Computed values

Al3Ga5N7As (space group P3m1) was studied in MACE-MPA-0 (machine-learned potential), where its V/N equals 12.5 Å3/atom. Within PBEsol+SOC, francium thallium scandium chloride (Fr2TlScCl6) (space group Fm-3m) is found to have a V/N of 32.8 Å3/atom. TeCl3 (space group Cm) (under 2 GPa pressure) was studied in rVV10, where its V/N equals 26.6 Å3/atom. Within r2SCAN+SOC, RhCd2Zn3 intermetallic (space group P4/mmm) is found to have a V/N of 16.2 Å3/atom. V5Al (space group Cmmm) was studied in DFT-LDA, where its V/N equals 12.9 Å3/atom. SnSi2O6 (space group C2) was studied in rigid-ion Morse (force field), where its V/N equals 14.8 Å3/atom. Within PET-OMAD-S+D3(BJ) (machine-learned potential), antimony(III) fluoride (SbF3) (space group Ama2) (under 2 GPa pressure) (remark: doubtful: it relaxed to a cell whose proportions differ from the given one's by over 8%) is found to have a V/N of 13.9 Å3/atom. As measured, SbF3 (Ama2) at ambient pressure has a volume of 16.76 Å³/atom (diffraction). Within r2SCAN meta-GGA, AgHg2BTe4 (space group I-4) is found to have a V/N of 29.7 Å3/atom. Within DFT-LDA, hafnium nickel silicide (HfNi2Si2) (space group I4/mmm) (+2% strain applied along the [001] axis) is found to have a V/N of 13.0 Å3/atom. Al2Ga3P3Sb2 (space group Imm2) was studied in HSE06 hybrid DFT, where its V/N equals 23.5 Å3/atom. niobium vanadium carbide (NbVC) (space group I-42d) was studied in HSE06 hybrid DFT, where its V/N equals 12.4 Å3/atom. Within DFT-LDA, rubidium gold germanide (RbAu3Ge) (space group R3m) is found to have a V/N of 23.2 Å3/atom. strontium digallide (SrGa2) (space group P6_3/mmc) was studied in HSE06 hybrid DFT, where its V/N equals 24.3 Å3/atom. CdBi2Te2Se2 (space group C2) was studied in DFT (PBEsol), where its V/N equals 30.1 Å3/atom. cadmium zinc telluride (Cd2ZnTe3) (space group P3m1) was studied in HSE06 hybrid DFT, where its V/N equals 33.2 Å3/atom. NaPS3 (space group Immm) was studied in DFT-LDA, where its V/N equals 21.9 Å3/atom. cesium hexafluoroaurate (CsAuF6) (space group R-3m) ((0001) plane strained biaxially by +1%) was studied in HSE06 hybrid DFT, where its V/N equals 20.1 Å3/atom. Within AM05, SrNiAuZn2 intermetallic (space group Cmcm) is found to have a V/N of 19.0 Å3/atom. Within LDA+U, β-V2O5 (space group P21/m) is found to have a V/N of 10.7 Å3/atom. In experiments on V2O5 (Pmmn), the volume is 12.65 Å³/atom (diffraction). TiPd3 intermetallic (space group I4/mmm) was studied in OFR2, where its V/N equals 14.6 Å3/atom. As measured, TiPd3 (Pm-3m) has a volume of 13.94 Å³/atom (diffraction). lanthanum palladium silicide (LaPdSi) (space group P-6m2) was studied in HSE06 hybrid DFT, where its V/N equals 22.5 Å3/atom. sodium lithium oxide (NaLi2O9) (space group Imm2) was studied in HSEsol, where its V/N equals 10.1 Å3/atom. Al2Ga5P3Sb4 (space group R3m) was studied in PET-OMAD-S (machine-learned potential), where its V/N equals 24.8 Å3/atom. Within HSE12s, HgCd2SeTe2 (space group Cm) is found to have a V/N of 33.1 Å3/atom. Cd5STe4 (space group R3m) (+0.8% strain applied along the [1-100] axis) was studied in CHGNet 0.3.0 (machine-learned potential), where its V/N equals 34.1 Å3/atom. SiC (space group P3m1) (-1.5% uniaxial strain along [11-20]) was studied in r2SCAN meta-GGA, where its V/N equals 10.2 Å3/atom. Experiment gives unstrained SiC (24-layer polytype, R3m) a volume of 10.37 Å³/atom (diffraction). Ba2Cd2P2O (space group I4/mmm) was studied in GAM, where its V/N equals 26.0 Å3/atom. Ag2Pt5 intermetallic (space group I4/mmm) was studied in r2SCAN meta-GGA, where its V/N equals 15.8 Å3/atom. NbTa5 intermetallic (space group Cmmm) was studied in BEEF-vdW, where its V/N equals 18.3 Å3/atom. marcasite-type ruthenium dinitride (+4.5% strain applied along the [001] axis) was studied in HSE06 hybrid DFT, where its V/N equals 9.1 Å3/atom. sodium beryllium antimonide (NaBe4Sb3) (space group R-3m) was studied in DFT (PBEsol), where its V/N equals 19.9 Å3/atom. HfAu4Al intermetallic (space group Cmmm) was studied in r2SCAN meta-GGA, where its V/N equals 17.4 Å3/atom.